First-principles data

Formula, Space group, Functional, V/N [Å^3/atom], experiment
BaTeO4, C2/c, DFT (r2SCAN), 17.0, "BaTeO4 (P21/c): volume 16.71 Å³/atom (295 K, diffraction)"
WReC, P63/mmc, DFT (r2SCAN), 12.1, -
tetragonal Mn4Ir4P, "P4/nmm, tetragonal", DFT (r2SCAN), 13.9, -
cubic RhSn2, "Fm-3m, cubic", DFT (r2SCAN), 21.3, RhSn2 (I4/mcm): volume 19.25 Å³/atom (diffraction)
hexagonal LaInGaH, "P-6m2, hexagonal", DFT (r2SCAN), 20.1, -
tetragonal La12Mg3Ni2, "I4/mmm, tetragonal", DFT (r2SCAN), 32.1, -
orthorhombic BiHgS2Cl, "Pnma, orthorhombic", r²SCAN+rVV10, 23.9, -
monoclinic Hg2WO4 (mercury(I) tungstate), "C2/c, monoclinic", DFT (r2SCAN), 16.4, -